Computed values

compound, symmetry, case, theory, remark, result, measured
CaCuOTe, Pmmm, -, PBE, -, density of states within about 0.2 eV of the Fermi level 0.455 states/eV per atom; mean Fermi velocity 3.787 10⁵ m/s, -
CoMn2Rh, #225, -, PBEsol, -, magnetic moment 2.01 μB/atom, -
AsMn2O6Sb, #160, under biaxial strain of +3% in the (0001) plane, PBE, -, lattice constant a 5.759 Å; lattice constant c 14.31 Å; density 4.878 g/cm³; mean distance to the nearest neighbour 1.948 Å; shortest distance from As to its first shell of neighbours 1.872 Å; longest distance from As to its first shell of neighbours 1.872 Å, -
BiSb3Te6, Cm, +1% biaxial strain in the (100) plane, LDA, doubtful, density of states within about 0.2 eV of the Fermi level 0.052 states/eV per atom, -
HfO6SnZn2, #14, -, MACE-MPA-0 (machine-learned potential), -, shear modulus (Hill average) 83.07 GPa; Young's modulus (Hill average) 215.5 GPa; Poisson's ratio (Hill average) 0.297; longitudinal speed of sound in a polycrystal 6.168 km/s; transverse speed of sound in a polycrystal 3.314 km/s; elastic Debye temperature 488.0 K, -
FeO6Sr2Ta, #123, -, LAK, -, calculated band gap 0.00 eV, "FeO6Sr2Ta (alloy, Pnma): band gap 2.08 eV (nanostructure, diffuse reflectance)"
B5GaN6, #189, "-2.4% (11-20) biaxial strain, out-of-plane dimension fixed", rev-vdW-DF2, -, "hole mass (harmonic mean over directions) 0.949 m_e; energy relative to the unstrained cell 14.81 meV/atom; mean in-plane stress, positive in tension -10.44 GPa", -
Pt2Si4TaTi, #10, -, PET-OMat-S (machine-learned potential), -, bulk modulus 159 GPa, -
LiMgN, Pnma, -, LDA, -, calculated band gap 2.35 eV, "LiMgN (alloy, Fm-3m): band gap 3.3 eV"
cubic Ag2O, -, -, PBE0, -, calculated smallest direct gap 1.977 eV, band gap 1.2 eV
CoFe2Ni, #156, -, MACE-MPA-0 (machine-learned potential), -, shear modulus (Hill average) 48.70 GPa; Young's modulus (Hill average) 132.7 GPa; elastic constant C11 226.7 GPa; elastic constant C12 152.6 GPa; elastic constant C13 91.84 GPa; elastic constant C33 319.1 GPa, -
AsBrGa2, #160, under biaxial strain of +1% in the (0001) plane, LDA, -, calculated band gap 1.01 eV, -
FeB-type SiTi, -, uniaxially strained by +2% along [001], PET-OMat-S (machine-learned potential), -, "energy relative to the unstrained cell 4.714 meV/atom; uniaxial stress, positive in tension 4.957 GPa", -
CoMgO2, #8, under biaxial strain of -1% in the (100) plane, MACE-MPA-0 (machine-learned potential), -, "energy relative to the unstrained cell 1.442 meV/atom; mean in-plane stress, positive in tension -1.877 GPa", -
MoW2Zr, #10, -, MACE-MPA-0 (machine-learned potential), -, volume 17.3 Å³/atom, -
HgS, #154, -, LDA, doubtful: it relaxed to a cell whose proportions differ from the given one's by over 8%; without LO-TO splitting, highest zone-center phonon 313 cm-1, highest zone-centre phonon 342 cm⁻¹ (Raman and infrared spectroscopy)
Be4CdSe5, #119, -, SevenNet-0+D3(BJ) (machine-learned potential), -, bulk modulus 67 GPa, -
AgLiO6Ta2, #146, in the NaLiTa2O6 lattice, PBE, -, electron effective mass 0.98 m_e, -
GaLuO3, #156, -, PBEsol, -, density 8.145 g/cm³; shortest distance from Ga to its first shell of neighbours 1.842 Å; longest distance from Ga to its first shell of neighbours 1.937 Å, GaLuO3 (phase not stated): density 8.8 g/cm³
CuAu-I ordered As2GaIn, -, -, r2SCAN, -, longitudinal speed of sound in a polycrystal 4.542 km/s; transverse speed of sound in a polycrystal 2.579 km/s; elastic Debye temperature 289.9 K, -
Bi2LiNbO6, #6, "+3% (010) biaxial strain, out-of-plane dimension fixed", PBEsol, -, "energy relative to the unstrained cell 5.988 meV/atom; mean in-plane stress, positive in tension 2.344 GPa", -
Na3PSe4, #217, in the Na3SbSe4 lattice, PBEsol, doubtful, mean electronic relative permittivity 4.964; long-wavelength refractive index (mean over directions) 2.228, -
AlGaN3Sc, #156, -, PET-OMat-S (machine-learned potential), without LO-TO splitting, highest zone-center phonon 726 cm-1, -
Ga2PSb, #166, -, PBEsol, without LO-TO splitting, highest zone-center phonon 191 cm-1, -